Computed values

Compound	Space group	System	Theory	Remark	Result	observed
MgB2H8	P42nm	+0.5% biaxial strain in the (100) plane	optB86b-vdW	-	calculated band gap 5.41 eV	-
triclinic ZnCd3S3Se	P1	P1 configuration, 46% heteroatomic pairs	Stillinger-Weber (force field)	-	volume 24.2 Å³ per atom	-
Sn3SiO8	P2	+3% uniaxial strain along [100]	PBEsol	-	electron effective mass 0.21 electron masses	-
monoclinic Mg3Mn3CrO8	C2/m	-	r2SCAN	-	largest spin moment on one atom 4.420 μB	-
orthorhombic AsNbO4	Cmcm	-	HSE06	-	calculated smallest direct gap 2.329 eV	-
orthorhombic PdFePt2Ni4	Pmmm	-	LDA	-	volume 12.0 Å³ per atom	-
monoclinic AgHgSbS3	Cc	-	HSE06@PBE	-	calculated smallest direct gap 2.322 eV	-
orthorhombic HAlO2	Pmn21	at a pressure of 2.5 GPa	HSE06@PBE	-	calculated band gap 7.71 eV	-
Mg5ZnO6	P4/mmm	-	r2SCAN	-	shear modulus (Hill average) 123.1 GPa; Young's modulus (Hill average) 297.9 GPa; elastic constant C11 348.8 GPa; elastic constant C12 57.10 GPa; elastic constant C13 106.3 GPa	-
RuCo2NiSi8	P2/m	-	PET-OMat-S (machine-learned potential)	-	shear modulus (Hill average) 48.90 GPa; Young's modulus (Hill average) 133.3 GPa; Poisson's ratio (Hill average) 0.363; longitudinal speed of sound in a polycrystal 6.679 km/s; transverse speed of sound in a polycrystal 3.095 km/s; elastic Debye temperature 434.6 K	-
cubic manganese metal	Im-3m	-	WC	not the ground state	density of states within about 0.2 eV of the Fermi level 2.050 states/eV per atom; mean Fermi velocity 2.666 10⁵ m/s; spin polarisation near the Fermi level 48.09 %; largest spin moment on one atom 0.779 μB	Mn (I-43m): ordered moment = 0.6 μB (for Mn)
orthorhombic YAuTi2O6	Pmn21	-	PW91	-	formation energy -2.69 eV per atom	-